{"formula": "ScCl3", "sg": "R-3", "case": "on the r2SCAN+rVV10 structure", "measured": "formation enthalpy = -925.1 kJ/mol (298 K)", "xc": "RPA", "heat of formation [eV/atom]": -2.4}
{"formula": "Sr2ZnSn2OS6", "sg": "P-421m, no. 113", "xc": "SCAN", "heat of formation [eV/atom]": -1.4}
{"formula": "NbF5", "sg": "C2/m, no. 12", "measured": "formation enthalpy = -1813.8 kJ/mol (298 K)", "xc": "PET-MAD (a learned potential that was trained on r2SCAN), at its own relaxed structure and not DFT's", "heat of formation [eV/atom]": -3.3}
{"formula": "Heusler Co2TiSn", "measured": "formation enthalpy = -154 kJ/mol (powder, 298 K, high-temperature direct synthesis calorimetry)", "xc": "r2SCAN+D3", "heat of formation [eV/atom]": -0.4}
{"formula": "inyoite (CaB3O3(OH)5·4H2O)", "xc": "BLYP", "heat of formation [eV/atom]": -1.5}
{"formula": "demicheleite-(I) (BiSI)", "measured": "formation enthalpy = -116.3 kJ/mol (powder, 298 K, decomposition pressure measurements)", "xc": "DFT-PBEsol", "heat of formation [eV/atom]": -0.4}
{"formula": "B2 LaMg", "sg": "Pm-3m, no. 221", "measured": "formation enthalpy = -24.3 kJ/mol (β-brass type, 292 K)", "xc": "DFT-PBE", "heat of formation [eV/atom]": -0.1}
{"formula": "NaBaP3O9", "sg": "P212121, no. 19", "xc": "DFT (LDA)", "heat of formation [eV/atom]": -2.7}
{"formula": "rutile ZnF2", "measured": "formation enthalpy = -764.9 kJ/mol, or -2.643 eV/atom (298 K)", "xc": "HSE06+D3", "heat of formation [eV/atom]": -2.5}
{"formula": "NbN", "sg": "Fm-3m, no. 225", "measured": "NbN (phase not stated): formation enthalpy = -236.4 kJ/mol (298.15 K)", "xc": "LAK", "heat of formation [eV/atom]": -1.0}
{"formula": "CsCl-type CoAl", "measured": "formation enthalpy = -26.4 kcal/mol (CsCl type)", "xc": "RPBE", "heat of formation [eV/atom]": -0.6}
{"formula": "YMnO3", "sg": "P63cm", "xc": "DFT-PBEsol", "heat of formation [eV/atom]": -2.7}
{"formula": "hexagonal Mn5Si3", "sg": "P63/mcm", "measured": "formation enthalpy = -48 kcal/mol (D88, 298 K)", "xc": "revTPSS", "heat of formation [eV/atom]": -0.4}
{"formula": "Sm2Ti2O5S2", "sg": "I4/mmm, no. 139", "xc": "BEEF-vdW", "heat of formation [eV/atom]": -2.9}
{"formula": "CeVO4", "sg": "I41/amd", "xc": "HSEsol", "heat of formation [eV/atom]": -3.2}
{"formula": "CsTmCdTe3", "sg": "Cmcm", "xc": "DFT-HSE06", "heat of formation [eV/atom]": -1.3}